Q: What does PBEsol give for Ni1 Pt1 Ti1 Zn1 (I-4m2)?
A: The electronic density of states near the Fermi level (within about 0.2 eV) is 0.639 states/eV per atom, the ⟨vF⟩ is 1.542 10⁵ m/s, the Hill shear modulus is 66.38 GPa, the polycrystalline Young's modulus (Hill) is 179.1 GPa, the C11 is 227.9 GPa and the C12 is 185.4 GPa.

Q: What does AM05 give for Ta2 V4 W3 (P-3m1)?
A: The electronic density of states near the Fermi level (within about 0.2 eV) is 1.090 states/eV per atom.

Task: estimate the r²SCAN result for Ru2Ir (P-6m2).
Answer: electronic density of states near the Fermi level (within about 0.2 eV) 0.784 states/eV per atom

Task: estimate the optB86b-vdW result for HfTiPt2W2 (Imm2) (on the lattice of HfTiNi2W2).
Answer: electronic density of states near the Fermi level (within about 0.2 eV) 0.918 states/eV per atom

Q: What does r²SCAN give for La2 Si1 (Cmcm)?
A: The electronic density of states near the Fermi level (within about 0.2 eV) is 0.831 states/eV per atom, the unscreened plasma energy averaged over polarisation directions is 2.155 eV and the (ρλ)_avg over directions is 35.85 10⁻¹⁶ Ω m².

Task: estimate the r2SCAN+rVV10 result for Ag3 Ca2 (Immm) (at the lattice parameters of Ca2Pd3).
Answer: electronic density of states near the Fermi level (within about 0.2 eV) 0.519 states/eV per atom

Task: estimate the PBEsol result for N1 Zr2 (I4_1/amd) (+3% (001) biaxial strain).
Answer: electronic density of states near the Fermi level (within about 0.2 eV) 0.504 states/eV per atom, strain-induced change in total energy 30.70 meV/atom and half-trace of the in-plane stress tensor (compression negative) 9.437 GPa

Task: estimate the PBEsol+SOC result for C1 Lu3 (Immm).
Answer: electronic density of states near the Fermi level (within about 0.2 eV) 1.093 states/eV per atom

Task: estimate the MS2 result for Ge1 Pb2 Si7 (Imm2) (at the lattice parameters of Sn2GeSi7).
Answer: electronic density of states near the Fermi level (within about 0.2 eV) 0.036 states/eV per atom

Task: estimate the r2SCAN+D3(BJ) result for indium(II) sulfide (F-43m).
Answer: electronic density of states near the Fermi level (within about 0.2 eV) 0.587 states/eV per atom, ⟨vF⟩ 4.610 10⁵ m/s and structural energy difference relative to the R-3m form 397.0 meV/atom

Q: What does HSE06 give for Au1 Cd1 Sn1 (F-43m)?
A: The electronic density of states near the Fermi level (within about 0.2 eV) is 0.274 states/eV per atom and the ⟨vF⟩ is 12.67 10⁵ m/s.

Q: What does PBEsol give for Ag1 Ge2 Ir1 Sr1 (I-4m2)?
A: The electronic density of states near the Fermi level (within about 0.2 eV) is 0.535 states/eV per atom, the Hill shear modulus is 34.32 GPa, the polycrystalline Young's modulus (Hill) is 91.37 GPa, the C11 is 147.3 GPa, the C12 is 51.64 GPa and the C13 is 71.09 GPa.

Task: estimate the WC result for Ag2 Pd1 Pt5 (Immm) (uniaxial strain ∥ [001]: +0.8%).
Answer: electronic density of states near the Fermi level (within about 0.2 eV) 0.968 states/eV per atom

Q: What does r²SCAN give for Co2Fe (C2/c) (+1.2% uniaxial strain along [010])?
A: The electronic density of states near the Fermi level (within about 0.2 eV) is 0.855 states/eV per atom, the spin polarization around the Fermi energy is -71.84 % and the largest atomic spin magnetic moment is 2.817 μ_B.

Q: What does r²SCAN give for Al1 Cu1 Ta2 (I4/mmm)?
A: The electronic density of states near the Fermi level (within about 0.2 eV) is 0.406 states/eV per atom, the ⟨vF⟩ is 5.493 10⁵ m/s, the unscreened plasma energy averaged over polarisation directions is 5.425 eV, the ab-plane unscreened plasma frequency is 6.278 eV, the (ρλ)_avg over directions is 11.18 10⁻¹⁶ Ω m² and the basal-plane ρλ is 8.527 10⁻¹⁶ Ω m².

Q: What does r²SCAN give for N1 P1 S2 Y4 (P2/m)?
A: The electronic density of states near the Fermi level (within about 0.2 eV) is 0.283 states/eV per atom.

Experiment gives Au (Fm-3m) a plasma energy of 9.01 eV (unscreened Drude value).
Task: estimate the r²SCAN result for fcc gold.
Answer: electronic density of states near the Fermi level (within about 0.2 eV) 0.270 states/eV per atom, ⟨vF⟩ 14.26 10⁵ m/s, unscreened plasma energy averaged over polarisation directions 9.140 eV and (ρλ)_avg over directions 8.512 10⁻¹⁶ Ω m²

Q: What does r²SCAN give for Ag1 Cu2 Zn3 (P4/mmm)?
A: The electronic density of states near the Fermi level (within about 0.2 eV) is 0.237 states/eV per atom, the unscreened plasma energy averaged over polarisation directions is 9.224 eV, the ab-plane unscreened plasma frequency is 9.374 eV, the (ρλ)_avg over directions is 7.855 10⁻¹⁶ Ω m², the basal-plane ρλ is 7.406 10⁻¹⁶ Ω m² and the ρλ along the c-axis is 8.939 10⁻¹⁶ Ω m².

In experiments on unstrained CrN (orthorhombic antiferromagnetic, Pnma), the ordered moment is 2.36 μB (for Cr, neutron diffraction).
Task: estimate the r²SCAN result for chromium mononitride (P-6m2) (at the lattice parameters of MoN).
Answer: electronic density of states near the Fermi level (within about 0.2 eV) 1.544 states/eV per atom, ⟨vF⟩ 1.761 10⁵ m/s, spin polarization around the Fermi energy 32.40 % and largest atomic spin magnetic moment 1.878 μ_B

Q: What does rVV10+SOC give for Hf1 Mo1 S2 Te2 (P-3m1) (remark: doubtful)?
A: The electronic density of states near the Fermi level (within about 0.2 eV) is 0.825 states/eV per atom and the largest atomic spin magnetic moment is 0.007 μ_B.

Q: What does OFR2 give for Ta3Ru (Pm-3n)?
A: The electronic density of states near the Fermi level (within about 0.2 eV) is 0.629 states/eV per atom.

Q: What does vdW-DF2 give for hexagonal diamond Sn (P63/mmc) (-1.5% biaxial strain in the (0001) plane)?
A: The electronic density of states near the Fermi level (within about 0.2 eV) is 0.120 states/eV per atom, the strain-induced change in total energy is 4.087 meV/atom and the half-trace of the in-plane stress tensor (compression negative) is -1.070 GPa.

Task: estimate the MS0 result for Ge1 La2 Ni3 (P-6m2) (-0.5% (0001) biaxial strain).
Answer: electronic density of states near the Fermi level (within about 0.2 eV) 0.670 states/eV per atom, strain-induced change in total energy 0.458 meV/atom and half-trace of the in-plane stress tensor (compression negative) -0.949 GPa

Task: estimate the vdW-DF3-opt2 result for Hf3CN2 (Immm) (on the lattice of Hf3BN2).
Answer: electronic density of states near the Fermi level (within about 0.2 eV) 0.269 states/eV per atom

Q: What does HSE06 give for Hf1 Mo3 N4 (I4/mmm)?
A: The electronic density of states near the Fermi level (within about 0.2 eV) is 0.475 states/eV per atom.

Task: estimate the HSE12s result for ReAlB4 (P6/mmm).
Answer: electronic density of states near the Fermi level (within about 0.2 eV) 0.233 states/eV per atom, Hill shear modulus 123.5 GPa, polycrystalline Young's modulus (Hill) 322.0 GPa, C11 630.6 GPa, C12 198.9 GPa and C13 71.21 GPa

Q: What does rSCAN give for Os2Se5 (C2/m) (remark: doubtful)?
A: The electronic density of states near the Fermi level (within about 0.2 eV) is 0.384 states/eV per atom.

Task: estimate the PBEsol+SOC result for MgPd3Co2 (P-3m1).
Answer: electronic density of states near the Fermi level (within about 0.2 eV) 1.397 states/eV per atom, largest atomic spin magnetic moment 1.922 μ_B and max. abs. orbital moment on a single atom 0.177 μ_B

Task: estimate the r²SCAN result for Al2 Lu1 Si2 (P-3m1).
Answer: electronic density of states near the Fermi level (within about 0.2 eV) 0.281 states/eV per atom

Task: estimate the PBEsol result for Ni1 Ti2 (I4/mmm) (+2.4% (001) biaxial strain).
Answer: electronic density of states near the Fermi level (within about 0.2 eV) 0.735 states/eV per atom, ⟨vF⟩ 3.508 10⁵ m/s, strain-induced change in total energy 8.793 meV/atom and half-trace of the in-plane stress tensor (compression negative) 4.739 GPa

Task: estimate the vdW-DF2 result for N3 Nb2 Ta1 (Amm2).
Answer: electronic density of states near the Fermi level (within about 0.2 eV) 0.074 states/eV per atom

Task: estimate the N12 result for HfCuNi3Zn (R3m).
Answer: electronic density of states near the Fermi level (within about 0.2 eV) 0.603 states/eV per atom